Computed values

With PBEsol, we obtain for InAlO3 [R3m] an a-axis length of 3.246 Å, a unit cell dimension c of 17.96 Å, a calculated density of 5.768 g/cm^3 and a mean NN distance of 1.939 Å.

With PBEsol, we obtain for AlGaIn2O6 [R3] ((0001) in-plane biaxial strain of +2.4%) an a-axis length of 5.362 Å, a unit cell dimension c of 13.48 Å, a calculated density of 6.268 g/cm^3, a mean NN distance of 2.000 Å, a minimum first-shell distance around In of 2.107 Å and a longest In–neighbour distance in the first coordination sphere of 2.318 Å.

Calculations on In2NTe [R-3m] with PBE yield an a-axis length of 3.800 Å, a unit cell dimension c of 20.18 Å, a calculated density of 7.330 g/cm^3 and a mean NN distance of 2.650 Å.

Calculations on NbTiN2 [P2/m] with LDA yield an a-axis length of 5.261 Å, a cell parameter along the b axis of 3.005 Å, a unit cell dimension c of 7.380 Å, a calculated density of 7.207 g/cm^3, a mean NN distance of 2.107 Å and a lattice parameter β (conventional cell) of 90.51 degrees.

With PBEsol, we obtain for CdPbS2O6 [Pm] ((001) in-plane biaxial strain of +1.5%) an a-axis length of 4.428 Å, a cell parameter along the b axis of 5.315 Å, a unit cell dimension c of 6.154 Å, a calculated density of 5.807 g/cm^3, a mean NN distance of 1.727 Å and a minimum first-shell distance around O of 1.532 Å.

Calculations on V2CdP4O14 [P-1] with PBE yield an a-axis length of 4.863 Å, a cell parameter along the b axis of 7.042 Å, a unit cell dimension c of 7.924 Å, a calculated density of 3.587 g/cm^3 and a mean NN distance of 1.611 Å. Experimentally, it has a = 4.783, b = 6.97, c = 7.764 Å (crystal structure refinement, on the paper's own axes).

With LDA, we obtain for PbCd3Se4 [Cm] (-1.2% biaxial strain in the (100) plane) an a-axis length of 15.17 Å, a cell parameter along the b axis of 4.285 Å, a unit cell dimension c of 6.894 Å, a calculated density of 6.614 g/cm^3, a mean NN distance of 2.624 Å and a minimum first-shell distance around Cd of 2.554 Å.

Calculations on TaNbRu2 [P4/mmm] with PBEsol yield an a-axis length of 4.284 Å, a unit cell dimension c of 3.372 Å, a calculated density of 12.77 g/cm^3 and a mean NN distance of 2.726 Å.

With PBEsol, we obtain for CoRu7 [Amm2] an a-axis length of 2.675 Å, a cell parameter along the b axis of 8.400 Å, a unit cell dimension c of 9.219 Å, a calculated density of 12.29 g/cm^3, a mean NN distance of 2.584 Å and a minimum first-shell distance around Ru of 2.575 Å.

With PBE, we obtain for CaAgP [P-62m] (+1% uniaxial strain along [0001]) an a-axis length of 7.049 Å, a unit cell dimension c of 4.244 Å, a calculated density of 4.881 g/cm^3, a mean NN distance of 2.764 Å, a minimum first-shell distance around P of 2.682 Å and a longest P–neighbour distance in the first coordination sphere of 3.005 Å. In experiments on unstrained CaAgP (hexagonal ordered-Fe2P type, P-62m), a = 7.043, c = 4.161 Å (300 K, powder XRD).

Calculations on Al2LuLaO6 [I-42m] with PBE yield an a-axis length of 5.288 Å, a unit cell dimension c of 7.544 Å, a calculated density of 7.303 g/cm^3 and a mean NN distance of 1.999 Å.

Calculations on Ti2Zr2HfN5 [R-3m] (uniaxially strained by +1% along [0001]) with PBEsol yield an a-axis length of 3.110 Å, a unit cell dimension c of 38.58 Å, a calculated density of 8.120 g/cm^3, a mean NN distance of 2.187 Å, a minimum first-shell distance around N of 2.141 Å and a longest N–neighbour distance in the first coordination sphere of 2.283 Å.

Calculations on Sb3O7F [Cmmm] with PBE yield an a-axis length of 6.507 Å, a cell parameter along the b axis of 10.98 Å, a unit cell dimension c of 3.832 Å, a calculated density of 6.018 g/cm^3, a mean NN distance of 1.984 Å and a minimum first-shell distance around O of 1.916 Å.

With PBE+U, we obtain for GdNiAl3 [Pnma] an a-axis length of 8.186 Å, a cell parameter along the b axis of 4.069 Å and a unit cell dimension c of 10.71 Å. When it is measured, a = 8.165, b = 4.069, c = 10.665 Å (orthorhombic YNiAl3-type, 300 K, Pnma setting, powder XRD, on the paper's own axes).

Calculations on SnWSe4 [P3m1] with rVV10 yield an a-axis length of 3.691 Å, a unit cell dimension c of 12.47 Å, a calculated density of 6.978 g/cm^3 and a mean NN distance of 2.673 Å.

With PBE, we obtain for tetragonal La2CoO4 [I4/mmm] (-1% biaxial strain in the (110) plane) an a-axis length of 3.825 Å, a unit cell dimension c of 12.71 Å, a calculated density of 7.162 g/cm^3, a mean NN distance of 2.137 Å, a minimum first-shell distance around La of 2.334 Å and a longest La–neighbour distance in the first coordination sphere of 2.784 Å.